Calculated properties

Within r2SCANh, Si in C2/m is found to have a calculated electronic band gap of 1.3 eV. In experiments on Si (diamond, Fd-3m), the band gap is 1.11 eV (298 K). Within r2SCAN-L, SbBSe in R3̄m (+3% biaxial strain in the (0001) plane) is found to have a calculated electronic band gap of 0.0 eV. Within WC, SrAuO₂ in C2/m (-0.5% uniaxial strain along [010]) is found to have a calculated electronic band gap of 1.3 eV. Al5As4Bi in I-4 was studied in DFT-LDA, where its calculated electronic band gap equals 1.2 eV. LiHfIrGe in F4̄3m was studied in DD-r2SCANH, where its calculated electronic band gap equals 1.9 eV. Within AM05+SOC, Cu₅PdNi₂ in I4/mmm is found to have a calculated electronic band gap of 0.0 eV. Within HSE06 hybrid DFT, CoNi₃Au₂Sn₈ in Pm is found to have a calculated electronic band gap of 0.0 eV. C₅OsSe₅ in C2/c (on the lattice of C5FeSe5) was studied in r2SCAN meta-GGA, where its calculated electronic band gap equals 1.1 eV. corundum-type Ti₂O₃ in R3̄c (+3% uniaxial strain along [1-100], other dimensions held) was studied in SOGGA11, where its calculated electronic band gap equals 0.0 eV. Measurements on unstrained Ti2O3 (corundum, R-3c) find a band gap of 0.1 eV (earlier experiment). Within HSE06 hybrid DFT, Cu2ZnSnS4 in Ama2 is found to have a calculated electronic band gap of 1.0 eV. Bi4Se3Te3 in R3m (on the lattice of Bi4S3Te3) was studied in HSE06 hybrid DFT, where its calculated electronic band gap equals 0.5 eV. Within HSE06 hybrid DFT, Ag2InSbSe4 in Cccm is found to have a calculated electronic band gap of 0.0 eV. InAl₂As₃ in Imm2 (+2% uniaxial strain along [001]) was studied in HSE06@PBE, where its calculated electronic band gap equals 1.7 eV. In₂GaAlS₄ in I4̄ was studied in B1WC, where its calculated electronic band gap equals 2.4 eV. PbN₃Cl in P2₁/m was studied in evGW0@PBEsol, where its calculated electronic band gap equals 4.3 eV. WPd₃Cu₂ in P4/mmm (+1% biaxial strain in the (001) plane) was studied in HSE06 hybrid DFT, where its calculated electronic band gap equals 0.0 eV. Within DD-PBE0, Li₂PbGeSe₄ in I4̄2m is found to have a calculated electronic band gap of 2.1 eV. Within PBEsol+DMFT, CoPtAl₂ in P2₁ is found to have a calculated electronic band gap of 0.0 eV. Within DFT (PBEsol), FeSe₄ in C2/m is found to have a calculated electronic band gap of 0.0 eV. Within DFT-LDA, Cs₂Rb₂HgSb₂ in R3̄m is found to have a calculated electronic band gap of 0.5 eV. Ga₄AlAs₂Sb₃ in Imm2 (+1% biaxial strain in the (100) plane) was studied in HSE06 hybrid DFT, where its calculated electronic band gap equals 0.7 eV. Ti₄FeCo₃ in I4/mmm (I4/mmm order with 42% unlike pairs) was studied in PBEsol+DMFT, where its calculated electronic band gap equals 0.0 eV. La2MoO6 in Ccce was studied in DFT (PBEsol), where its calculated electronic band gap equals 2.7 eV. When La2MoO6 (I-42m) is measured, the band gap is 3.65 eV (powder, absorption edge from reflection spectrum). Within LDA (VWN), Ta₃Ru₂ in R3̄m (on the lattice of Mo3Ru2) is found to have a calculated electronic band gap of 0.0 eV. Within HSE06 hybrid DFT, Cu2GeTe3 in Cm (Imm2 order) is found to have a calculated electronic band gap of 0.0 eV. Within HSE06 hybrid DFT, Ge₃Sn₈C in P3m1 (-3% biaxial strain in the (0001) plane) is found to have a calculated electronic band gap of 0.0 eV. Within HSE06 hybrid DFT, NbNi₅ in C2/m is found to have a calculated electronic band gap of 0.0 eV. Within DFT-LDA, Sn₂Si₄C₃Ge₃ in Pmm2 is found to have a calculated electronic band gap of 0.0 eV. Within r2SCAN meta-GGA, HgInGa₄Se₈ in P4̄2m is found to have a calculated electronic band gap of 0.0 eV. CuFeS₂ in I4̄ (+4.5% uniaxial strain along [001]) was studied in r2SCAN meta-GGA, where its calculated electronic band gap equals 0.3 eV. In the lab, unstrained CuFeS2 (chalcopyrite, I-42d) shows a band gap of 0.53 eV (298 K). ordered W₀.₅Mo₀.₅O₃ in P3m1 was studied in r2SCAN meta-GGA, where its calculated electronic band gap equals 2.1 eV. YAlCO in R3̄m (-2.4% uniaxial strain along [11-20], other dimensions held) was studied in vdW-DF-C09, where its calculated electronic band gap equals 0.3 eV.